Computed values

MACE-MPA-0 (machine-learned potential) gives SiO2 [P6222] a mean atomic volume of 14.0 A^3/atom. In the lab, it shows a volume of 13.23 Å³/atom (diffraction).

MACE-MPA-0 (machine-learned potential) predicts that HfSnS4 [Cm, #8] has a mean atomic volume of 25.7 A^3/atom.

rev-vdW-DF2 gives TiSeTe [P-6m2, #187] ((0001) plane strained biaxially by +1.5%) a mean atomic volume of 24.9 A^3/atom.

r²SCAN predicts that Cd4Zn2SSe5 [P3m1] (-1% biaxial strain in the (0001) plane) has a mean atomic volume of 25.9 A^3/atom.

GGA-PBEsol gives Sc3Al2N5 [Immm, #71] a mean atomic volume of 10.2 A^3/atom.

GGA-PBEsol gives ZrTi3S8 [P-4m2, #115] a mean atomic volume of 20.1 A^3/atom.

GGA-PBEsol gives MgAl [R-3m] (-2% uniaxial strain along [1-100]) a mean atomic volume of 19.0 A^3/atom.

r²SCAN gives TiMo [Cmmm] a mean atomic volume of 15.8 A^3/atom.

GGA-PBE predicts that La3Ni3Si7 [Amm2] has a mean atomic volume of 17.6 A^3/atom.

SevenNet-l3i5 (machine-learned potential) gives Hf5Nb3C8 [P4mm] a mean atomic volume of 12.1 A^3/atom.

GGA-PBE gives Ga3AlO6 [R3] a mean atomic volume of 9.7 A^3/atom.

MEAM (force field) gives Mn2CoNi [Pmmm, #47] ((001) plane strained biaxially by -1%) a mean atomic volume of 11.4 A^3/atom.

GGA-PBEsol predicts that Cr4GaAlC2 [P-6m2] has a mean atomic volume of 10.8 A^3/atom.

DFT-LDA predicts that Bi2TiAlO6 [Fm-3m] has a mean atomic volume of 11.2 A^3/atom.

rev-vdW-DF2 predicts that BN [P-6m2, #187] has a mean atomic volume of 8.8 A^3/atom. In experiments on BN (F-43m), the volume is 5.91 Å³/atom (diffraction).

EAM (force field) predicts that Pt4Au3 [R3m, #160] (ε_[0001] = +1%, uniaxial) has a mean atomic volume of 16.9 A^3/atom.

GGA-PBEsol gives SiSn [Pmma, #51] ((100) plane strained biaxially by -2.4%) a mean atomic volume of 25.8 A^3/atom.

GGA-PBEsol gives InGaO3 [P6_3/mmc, #194] a mean atomic volume of 11.7 A^3/atom. In the lab, it shows a volume of 11.42 Å³/atom (diffraction).

GGA-PBE gives L12 Pt3Sn [Pm-3m] a mean atomic volume of 16.7 A^3/atom. As measured, it has a volume of 16.00 Å³/atom (diffraction).

PET-OMat-S (machine-learned potential) predicts that beta-MnNi has a mean atomic volume of 12.4 A^3/atom. Experimentally, it has a volume of 13.23 Å³/atom (diffraction).

PET-OMat-S+D3(BJ) (machine-learned potential) predicts that LuVS4 [I4_1/amd, #141] (ε_[110] = -2%, uniaxial) has a mean atomic volume of 22.5 A^3/atom.

PET-OMat-S (machine-learned potential) predicts that Hf2Zr3N5 [C2/m] has a mean atomic volume of 11.9 A^3/atom.

PBE+U gives Ba4Co6WO16 [I-4m2, #119] a mean atomic volume of 17.9 A^3/atom.

PET-MAD-S 1.6 (machine-learned potential) predicts that Ca4AsNbS8 [C2/m, #12] has a mean atomic volume of 23.4 A^3/atom.

RPBE predicts that Li2O [Pn-3m, #224] has a mean atomic volume of 13.0 A^3/atom. When Li2O (Fm-3m) is measured, the volume is 8.26 Å³/atom (diffraction).

PET-OMat-S (machine-learned potential) predicts that Cs2AgGaCl6 [P4/mmm] (at 4 GPa) has a mean atomic volume of 25.5 A^3/atom.

optB88-vdW gives skutterudite LaRu4P12 ((001) plane strained biaxially by -0.5%) a mean atomic volume of 15.9 A^3/atom.

optB88-vdW predicts that AuAlTe2 [P3m1, #156] ((0001) plane strained biaxially by -2.4%) has a mean atomic volume of 31.8 A^3/atom.

r²SCAN gives Pt6AgIn [P4/mmm] (-1% biaxial strain in the (110) plane) a mean atomic volume of 15.9 A^3/atom.

r2SCAN+D3(BJ) predicts that In2CS [P3m1] (-1% biaxial strain in the (0001) plane) has a mean atomic volume of 20.4 A^3/atom.

vdW-DF-cx predicts that LiC12 [P6/mmm, #191] has a mean atomic volume of 8.6 A^3/atom.

PET-MAD-S 1.6 (machine-learned potential) predicts that LiAg2Cd [Fm-3m, #225] has a mean atomic volume of 17.5 A^3/atom.